Computed values

r2SCAN predicts that BaB2O4 (No. 60) has a volume per atom of 14.1 Å³/atom. In the lab, BaB2O4 (R3c) shows a volume of 13.92 Å³/atom (323 K, diffraction).
r2SCAN+rVV10 predicts that Fe7Al (No. 139) has a volume per atom of 11.7 Å³/atom.
r2SCAN gives LaAgPb (No. 186) a volume per atom of 27.6 Å³/atom.
r2SCAN predicts that K2Cu(C2H3O2N3)2·4H2O (No. 14) has a volume per atom of 9.9 Å³/atom. Experimentally, it has a volume of 10.15 Å³/atom (diffraction).
r2SCAN+rVV10 gives K2HoF5 (No. 62) a volume per atom of 15.4 Å³/atom.
r2SCAN+rVV10 gives HfNb2C2 (No. 71) a volume per atom of 13.8 Å³/atom.
HSE06 gives Lu2GeO5 (C2/c) a volume per atom of 13.8 Å³/atom.
r2SCAN+rVV10 gives Ca4NF5 (P2/m) a volume per atom of 14.1 Å³/atom.
r2SCAN gives Li5GaGe2O8 (No. 9) a volume per atom of 10.5 Å³/atom.
r2SCAN+rVV10 predicts that Hg8Zn3NiSe12 (No. 1) has a volume per atom of 26.3 Å³/atom.
r2SCAN gives Hf6Cu7Zn16 (No. 225) a volume per atom of 14.6 Å³/atom.
r2SCAN gives LiBi (P4/mmm) a volume per atom of 23.9 Å³/atom.
r2SCAN predicts that Rb2AgNbS4 (No. 70) has a volume per atom of 30.2 Å³/atom. Experiment gives it a volume of 29.60 Å³/atom (diffraction).
PBEsol predicts that CaGe (Cmcm) has a volume per atom of 24.0 Å³/atom.
r2SCAN gives VO(AsO4) (P21/c) a volume per atom of 12.2 Å³/atom. As measured, VO(AsO4) (P21/c) has a volume of 11.92 Å³/atom (298 K, diffraction).
r2SCAN predicts that LiPt3 (No. 221) has a volume per atom of 14.3 Å³/atom.
r2SCAN+rVV10 gives Sr2CuSn6 (No. 38) a volume per atom of 27.9 Å³/atom.
r2SCAN+rVV10 predicts that CoRu11O48 (No. 1) has a volume per atom of 14.3 Å³/atom.
r2SCAN+rVV10 gives BaAg2SiS4 (No. 23) a volume per atom of 22.6 Å³/atom.
r2SCAN gives KBiS2 (No. 166) a volume per atom of 27.2 Å³/atom. In experiments on it, the volume is 27.18 Å³/atom (293 K, diffraction).
r2SCAN gives Nb5Pt3O (No. 193) a volume per atom of 15.5 Å³/atom.
r2SCAN gives Hf27Zr26RuN54 (No. 2) a volume per atom of 11.8 Å³/atom.
r2SCAN+U gives RaV4O10 (P-1) a volume per atom of 13.8 Å³/atom.
r2SCANh gives Zn32PoO16S15 (No. 82) a volume per atom of 15.4 Å³/atom.
r2SCAN gives Y2Co3Ru3B4 (No. 10) a volume per atom of 12.0 Å³/atom.
r2SCAN+rVV10 predicts that columbite CdTa2O6 has a volume per atom of 12.3 Å³/atom.
r2SCAN+U predicts that BiSc11W12O48 (No. 10) has a volume per atom of 11.9 Å³/atom.
r2SCAN gives Al5Sb3Te3 (Pmm2) a volume per atom of 31.1 Å³/atom.
HSEsol predicts that NaCaLuF6 (No. 143) has a volume per atom of 11.6 Å³/atom.
PBEsol gives La11Au12Bi16As (No. 1) a volume per atom of 27.0 Å³/atom.
LDA gives Hf4Zr3N8 (No. 12) a volume per atom of 11.9 Å³/atom.
r2SCAN gives ScCd2 (No. 191) a volume per atom of 21.5 Å³/atom.